{"formula": "fluorite MgF2", "sg": "Fm-3m", "xc": "RPBE", "calculated band gap [eV]": 6.3, "measured": "MgF2 (P42/mnm): optical gap = 11.8 eV (single crystal, approximate one-photon absorption edge)"}
{"formula": "AlInO₃", "sg": "#161", "case": "-4.5% strain applied along the [11-20] axis", "xc": "LDA", "lattice constant a [Å]": 5.116, "lattice constant c [Å]": 13.35, "density [g/cm³]": 6.464, "mean distance to the nearest neighbour [Å]": 1.894, "shortest distance from O to its first shell of neighbours [Å]": 1.832, "longest distance from O to its first shell of neighbours [Å]": 2.294}
{"formula": "FePtNi2", "sg": "Pmma", "xc": "PBEsol", "net magnetic moment [μB/atom]": 1.2}
{"formula": "B1 BaO", "case": "P = 1 GPa", "xc": "LDA", "mean electron effective mass [m_e]": 0.45, "measured": "BaO (phase not stated) at ambient pressure: electron mass = 0.59 m_e (600 K, Hall mobility)"}
{"formula": "HfTi₃Si₄", "sg": "#47", "xc": "TPSS", "calculated band gap [eV]": 0.0}
{"formula": "h-BN", "case": "P = 0.5 GPa", "xc": "GW (G0W0@PBE)", "calculated band gap [eV]": 4.8, "measured": "BN (h-BN, P63/mmc) at ambient pressure: band gap = 5.9 eV (approximate)"}
{"formula": "cubic Na₃SbS₄", "case": "+1% strain applied along the [111] axis", "xc": "PBEsol", "volume [Å³/atom]": 22, "measured": "unstrained Na3SbS4 (P-421c): volume = 23.39 Å³/atom (diffraction)"}
{"formula": "Fe₄Co", "sg": "#166", "case": "-1.2% biaxial strain parallel to (0001)", "xc": "EAM (force field)", "energy relative to the unstrained cell [meV/atom]": 2.919, "mean in-plane stress, positive in tension [GPa]": -3.550}
{"formula": "Sr2TiSnO6", "sg": "I4/m", "case": "+0.8% uniaxial strain along [100]", "xc": "PBEsol", "lowest optical phonon at the zone centre (negative if imaginary) [cm⁻¹]": -57.10}
{"formula": "Co₃Cu₃Ni₂", "sg": "#25", "xc": "PBEsol", "net magnetic moment [μB/atom]": 0.7}
{"formula": "δ-Ni₅Ga₃", "xc": "revPBE", "density of states within about 0.2 eV of the Fermi level [states/eV per atom]": 0.496}
{"formula": "ReSSe", "sg": "#160", "xc": "LAK", "remark": "doubtful: it includes the strain energy of another functional's geometry", "formation energy [eV/atom]": -0.1}